Calculated properties

According to DFT-r2SCAN, AuHf in P4/nmm, #129 has a formation energy of -0.58 eV atom⁻¹. According to PBE0, CeRh₃ in Pm3̄m, #221 has a formation energy of -0.73 eV atom⁻¹. According to DFT-HSE06, B₃CsGeO₇ in Pna2₁, #33 has a formation energy of -2.33 eV atom⁻¹. According to DFT-PBEsol, BaGa₄Se₇ in Pc, #7 has a formation energy of -0.85 eV atom⁻¹. As measured, Al2BeO4 (Pnma) has a formation enthalpy of -2301 kJ/mol, or -3.407 eV/atom (298 K, Kubaschewski's thermochemical tables). According to DFT-PBE, Al₂BeO₄ in Pnma, #62 has a formation energy of -2.93 eV atom⁻¹. At the DFT-r2SCAN level, Ni₁₂P₇Yb₂ in P6̄, #174 shows a formation energy of -0.78 eV atom⁻¹. At the BEEF-vdW level, AsCs₃Nb₂Se₁₁ in Cc, #9 shows a formation energy of -0.78 eV atom⁻¹. According to vdW-DF3-opt2, NaAl11O17 in P63/mmc has a formation energy of -3.16 eV atom⁻¹.